{"formula": "GeAs2S2Te2", "sg": "Imm2", "xc": "hybrid DFT (HSE06)", "computed band gap [eV]": 0.00}
{"formula": "ordered W0.5Mo0.5Se2", "sg": "P-6m2", "case": "under biaxial strain of +0.8% in the (0001) plane", "xc": "PBE+D3(BJ)", "computed band gap [eV]": 0.76, "experimental value": "W0.5Mo0.5Se2 (monolayer, P63/mmc): optical gap 1.57 eV (monolayer, 300 K, photoluminescence)"}
{"formula": "beta-SiC", "case": "under biaxial strain of +1% in the (111) plane", "xc": "HSE06@PBE", "computed band gap [eV]": 2.20, "experimental value": "unstrained SiC (3C, F-43m): band gap 2.36 eV (300 K)"}
{"formula": "ScYO3", "sg": "P63/mmc", "xc": "PBE0", "computed band gap [eV]": 5.62, "experimental value": "ScYO3 (phase not stated): band gap 5.8 eV (film, co-sputtered on Ge)"}
{"formula": "Hf3ZrO8", "sg": "Amm2", "case": "+0.8% biaxial strain in the (100) plane", "xc": "PBE0@PBE", "computed band gap [eV]": 7.13}
{"formula": "Zr2AlC", "sg": "P63/mmc", "case": "in the Ti2AlC lattice", "xc": "DFT (r2SCAN)", "computed band gap [eV]": 0.00}
{"formula": "ordered Ge1.5Si1.5N4", "sg": "Pm", "xc": "PBE0", "computed band gap [eV]": 5.57}
{"formula": "Cs2ZrCl6", "sg": "Fm-3m", "xc": "DFT (PBEsol)", "computed band gap [eV]": 3.65, "experimental value": "Cs2ZrCl6 (Fm-3m): optical gap 4.77 eV (nanostructure, UV-visible absorption onset)"}